According to SevenNet-l3i5 (machine-learned potential), L12 NbIr3 (+1.5% biaxial strain in the (001) plane) has a V/N of 15 Å³/atom. In experiments on unstrained NbIr3 (Pm-3m), the volume is 14.72 Å³/atom (diffraction).
At the HSE06 level, BaPdSe (space group Cmcm) (remark: doubtful) shows a calculated band gap of 0.4 eV.
According to HSE06, monoclinic Ti3VC2Si2 (space group Pm) has a calculated band gap of 0.0 eV.
At the PBEsol+D3 level, orthorhombic GeO2 (space group Pna21) shows a V/N of 14 Å³/atom. As measured, GeO2 (P42/mnm) has a volume of 9.20 Å³/atom (diffraction).